* h-BN (space group P63/mmc): r2SCAN+D4 K_0 142 GPa [experiment: bulk modulus 27.4 GPa (hexagonal layered, AA' stacking, 300 K, high-pressure powder XRD in diamond anvil cell)]
* GdTa3O9 (space group P21/m, No. 11): r2SCAN (remark: the magnetic order is undecided) largest local moment 6.89 μB, spontaneous magnetization 0.00 T, FM stabilisation energy against the most favourable competing order 0.0 meV per magnetic atom
* Ca7Cu16ZnS16 (space group C2, No. 5): r2SCAN net spin moment 0.00 μB/atom
* TiMo2C2 (space group C2/c, No. 15): r2SCAN+rVV10 mean atomic volume 11.6 Å^3/atom